W6Fe6C (Fd-3m): calculated and measured properties

Lattice constant a. Calculations give 10.9 Å with PBE. In the lab it is 10.93 Å (diffraction) and 10.934 Å.

Curie-Weiss temperature. Calculations give 1190 K with r2SCAN. In the lab it is 28 K (η-carbide type, Curie-Weiss susceptibility fit).

Volume. Calculations give 12.47 Å³/atom with PBE and 12.86 Å³/atom with r2SCAN. Experiment gives 12.56 Å³/atom (diffraction).